Simulation summary

Calculations on a (1 1 0) slab of WGe2 (I4/mmm) (film thickness 9.5 Å) with PBE yield an average nearest-neighbor distance of 2.591 Å, a film thickness measured between the outermost atomic centers of 7.366 Å and a minimum atomic pair distance r_min of 2.562 Å.

Calculations on CaP3 (C2/m) with PET-OMAD-S (machine-learned potential) yield an E_f of -0.7 eV per atom.

Experiment gives InSe (R3m) an electron mass of 0.081 m_e (layered, along c, cyclotron resonance). With optB88-vdW, we obtain for γ-InSe (R3m) an average electron effective mass of 0.07 mₑ.

Calculations on a (1 1 0) slab of zincblende GaSb (film thickness 17.1 Å) with WC (remark: doubtful: it includes the strain energy of another functional's geometry) yield a specific surface energy of 0.6 J/m².

With PBEsol, we obtain for a neutral S vacancy in GdS (Fm-3m) (32-atom cell, Gd-rich) (remark: not the ground state) an energy of formation of 0.3 eV.

Experimentally, undoped ZnS (P63mc) has a band gap of 3.87 eV. Calculations on a neutral Zn vacancy in wurtzite ZnS (P63mc) (36-atom cell) with PBE (remark: doubtful: the moment doesn't fit the electron count, so bands are partly filled on this k-mesh) yield a calculated largest energy gap near the Fermi level of 2.066 eV and a calculated highest occupied to lowest unoccupied eigenvalue gap of 0.000 eV.

Calculations on the (11-20) surface of TaNbP2 (P-6m2) (5.0 Å film) with PBE yield a density of electronic states g(E) within roughly 0.2 eV on either side of the Fermi level of 0.965 states/eV per atom.

Calculations on a (1 1 0) slab of β-Lu2Si2O7 (film thickness 15.9 Å) with HSE06@PBE yield an ionization potential of 8.0 eV.